Compound & Space group & Case & Functional & Remark & Result & observed \\
\hline
Ti4Pt4Sn3Si & P-43m & - & PET-OMAD-S (machine-learned potential) & - & shear modulus (Hill average) 59.00 GPa; Young's modulus (Hill average) 156.2 GPa; highest zone-centre vibration of the computed cell 322.0 cm⁻¹; energy of mixing from TiPtSn and TiPtSi in the F-43m structure 10.26 meV/atom; Poisson's ratio (Hill average) 0.324; longitudinal speed of sound in a polycrystal 4.748 km/s & - \\
Na$_{3}$PS$_{3}$ & R3m, No. 160 & - & SevenNet-l3i5 (machine-learned potential) & without LO-TO splitting & highest zone-center phonon frequency 394 cm-1 & - \\
La2NiP2 & I4/mmm & +1.5% biaxial strain in the (100) plane & r²SCAN & without LO-TO splitting & highest zone-center phonon frequency 396 cm-1 & - \\
α-Sn & Fd-3m & +1% biaxial strain in the (110) plane & mBEEF & - & volume 35.7 Å³/atom & unstrained Sn (Fd-3m): volume = 34.19 Å³/atom (diffraction) \\
Al$_{4}$S$_{4}$TeSe & Cm, No. 8 & (100) biaxial strain, ε = -1.5% & r2SCAN+D3(BJ) & without LO-TO splitting & highest zone-center phonon frequency 508 cm-1 & - \\
ZrSnTe$_{4}$ & I$\bar{4}$, No. 82 & - & r²SCAN & - & volume 40.3 Å³/atom & - \\
SrBiO$_{3}$ & R3, No. 146 & - & N12 & - & highest zone-centre vibration of the computed cell 556.9 cm⁻¹ & - \\
GeSbTe$_{3}$ & R$\bar{3}$, No. 148 & - & DFT-LDA & - & formation energy -0.06 eV/atom & - \\